Calculated properties

PBE+U run on HgMn2O4 [Fddd, no. 70] finished: lattice parameter along the a axis = 8.389 Å, b-axis length = 8.486 Å, unit-cell edge length c = 10.11 Å
MACE-MPA-0+D3(BJ) (machine-learned potential) run on ordered Na0.5Li0.5Ta0.5Nb0.5Se3 [R3, no. 146] finished: heat of formation = -0.73 eV/atom
PBEsol run on magnetite (Fe3O4), +1% uniaxial strain along [001] finished: magnetic moment per atom = 0.57 μ_B/atom [measured: unstrained Fe3O4 (Fd-3m): saturation moment per atom = 0.586 μB (approximate)]
r2SCAN+D3(BJ) run on rhombohedral Sb [R-3m, no. 166] (remark: doubtful) finished: mean density of states in a window of roughly ±0.2 eV centred on EF = 0.085 states/eV per atom
EAM (force field) run on TaW7 [P2/m, no. 10] finished: bulk modulus B0 = 294 GPa
r2SCAN run on B2NP, 2D sheet, -3% biaxial strain in its plane (remark: without LO-TO splitting) finished: highest optical phonon frequency at Γ = 1393 cm^-1
PBE run on Ge8Lu4Mn [Pmm2, no. 25] finished: lattice parameter along the a axis = 3.956 Å, b-axis length = 4.117 Å, unit-cell edge length c = 15.73 Å
TPSS run on B1 BiY finished: mean density of states in a window of roughly ±0.2 eV centred on EF = 0.148 states/eV per atom
PBEsol run on GeLi2O3 [Cmc2_1, no. 36] finished: electron band mass = 0.52 m_e
PBE run on HfN4Sn2 [Pm, no. 6], on the lattice of GeSn2N4 finished: average distance from each atom to its closest neighbor = 2.022 Å, average Hf-site bond length (4 nearest neighbors) = 2.022 Å
HSEsol run on O2Ti [P4_2/nmc, no. 137], on the lattice of ZrO2 finished: calculated Eg (direct) = 3.473 eV [measured: unstrained O2Ti (anatase, I41/amd): smallest direct gap = 3.5 eV]
PBE run on Ba2IrO6Sr [Fm-3m, no. 225] (remark: not the ground state) finished: magnetic moment per atom = 0.29 μ_B/atom
PBEsol run on BaTe2 [I4/mcm, no. 140], +1% biaxial strain in the (001) plane finished: average volume per atom = 37.6 A^3/atom
SevenNet-0 (machine-learned potential) run on O4TaY [P2_1/c, no. 14] finished: average volume per atom = 12.8 A^3/atom [measured: O4TaY (P2/c): volume = 12.21 Å³/atom (diffraction)]
PBE run on AlW2Zn [P4/mmm, no. 123] finished: mean density of states in a window of roughly ±0.2 eV centred on EF = 0.654 states/eV per atom, Fermi-surface average of vF = 5.403 10⁵ m/s
PBEsol run on Br3Cs2F3In2 [R3m, no. 160] finished: hole effective mass (harmonic mean over directions) = 1.242 m_e
SevenNet-0 (machine-learned potential) run on ordered Ta0.5Nb0.5Co3 [P4/mmm, no. 123], +3% uniaxial strain along [001] finished: E_strain = 3.968 meV/atom, uniaxial stress σ (positive in tension) = 3.633 GPa
PET-MAD-S 1.6+D3(BJ) (machine-learned potential) run on Ca2Mg4SbBi3 [Cm] finished: bulk modulus B0 = 37 GPa
PBE run on ordered HgS0.2Te0.8 [I4/mmm, no. 139], on the lattice of Sn5STe4 finished: mean density of states in a window of roughly ±0.2 eV centred on EF = 0.714 states/eV per atom
GFN1-xTB (tight binding) run on In7P5As2 [R3m], +1.2% uniaxial strain along [0001] finished: E_strain = 0.933 meV/atom, uniaxial stress σ (positive in tension) = 0.943 GPa
PBE run on bcc Cs finished: mean density of states in a window of roughly ±0.2 eV centred on EF = 1.280 states/eV per atom, Fermi-surface average of vF = 5.456 10⁵ m/s, G_VRH = 0.62 GPa, aggregate Young's modulus Y (VRH) = 1.68 GPa, elastic stiffness coefficient c11 = 2.18 GPa, elastic stiffness coefficient c12 = 1.84 GPa [measured: shear modulus = 0.647 GPa (A2 (bcc)), Young's modulus = 1.69 GPa (bcc), C11 = 2.47 GPa (bcc), C12 = 2.06 GPa (cubic, single crystal, 78 K)]
SevenNet-l3i5 (machine-learned potential) run on rutile NbO2 finished: average volume per atom = 12.2 A^3/atom [measured: NbO2 (I41/a): volume = 11.72 Å³/atom (diffraction)]
PBEsol run on hexagonal CdTe, started as wurtzite finished: calculated bandgap energy = 0.68 eV [measured: CdTe (P63mc): band gap = 1.47 eV (film, UV-Vis absorption)]
PBE+U run on F6FeLiV [P4_2nm, no. 102] finished: largest atomic spin magnetic moment = 3.790 Bohr magnetons
r2SCAN run on MoSi6Ta2 [C222, no. 21] finished: lattice parameter along the a axis = 4.706 Å, b-axis length = 8.250 Å, unit-cell edge length c = 6.525 Å, ρ = 8.211 g/cc, average distance from each atom to its closest neighbor = 2.550 Å
PBEsol run on RuCoPtAg [Pmmm] finished: heat of formation = 0.41 eV/atom
PET-OMat-S (machine-learned potential) run on KNiPS4 [P4_2/mnm, no. 136] finished: average volume per atom = 28.1 A^3/atom
PBEsol run on Al8Fe4Y [I4/mmm, no. 139], +1.6% biaxial strain in the (001) plane, other dimensions held (remark: doubtful) finished: E_strain = 7.103 meV/atom
revPBE run on SiSn [F-43m], +2% uniaxial strain along [111], other dimensions held finished: E_strain = 3.813 meV/atom, uniaxial stress σ (positive in tension) = 2.072 GPa
PBEsol run on PbGeSi4 [Imm2] finished: lowest q = 0 optical phonon frequency ν_opt (minus sign if imaginary) = 51.84 cm^-1
PET-MAD-S 1.6+D3(BJ) (machine-learned potential) run on Li2O3Si [Cmc2_1, no. 36] finished: average volume per atom = 9.5 A^3/atom [measured: volume = 9.83 Å³/atom (298 K, diffraction)]
PBE run on Co2InSb [P-6m2, no. 187] finished: mean density of states in a window of roughly ±0.2 eV centred on EF = 0.812 states/eV per atom, Fermi-surface average of vF = 4.081 10⁵ m/s, electron spin polarization in an energy window around EF = -33.86 %, largest atomic spin magnetic moment = 0.886 Bohr magnetons, isotropically averaged Drude plasma energy = 5.368 eV, Drude plasma frequency for light polarized in the basal plane = 5.970 eV